First-principles data

Calculations on Y2Si2O7 [P21/m, no. 11] (biaxially strained by -1% in the (001) plane) with DFT-PBEsol yield a V/N of 12.6 Å³/atom. Experimentally, unstrained Y2Si2O7 (P21/m) has a volume of 12.79 Å³/atom (diffraction).
With DFT-PBEsol, we obtain for KRhSe2 (potassium rhodium selenide) [R-3m, no. 166] (uniaxial [0001] strain of -2%) a V/N of 22.0 Å³/atom.
Calculations on CoNiCu3Al5 [P4mm] with rev-vdW-DF2 yield a net magnetization of 0.06 μ_B/atom.
Calculations on O3-LiCrO2 with HSE03 (remark: not the ground state) yield a net magnetization of 0.75 μ_B/atom.
Calculations on Sr3ScPt4 [P4/mmm] with DFT-HSE06 (remark: doubtful) yield a density of electronic states g(E) within roughly 0.2 eV on either side of the Fermi level of 0.313 states/eV per atom.
Calculations on PbZn2O3 (lead zinc oxide) [Immm, no. 71] with vdW-DF-cx yield a V/N of 12.7 Å³/atom.
Calculations on intermetallic AgBi2 [P-3m1, no. 164] (keeping the HgBi2 lattice) with DFT-PBEsol yield an average nearest-neighbor distance of 2.920 Å and an average Ag-site bond length (6 nearest neighbors) of 2.920 Å.
With DFT (LDA), we obtain for C6H14S5 [C2, no. 5] (pressure: 3 GPa) an average electron effective mass of 0.98 m_e.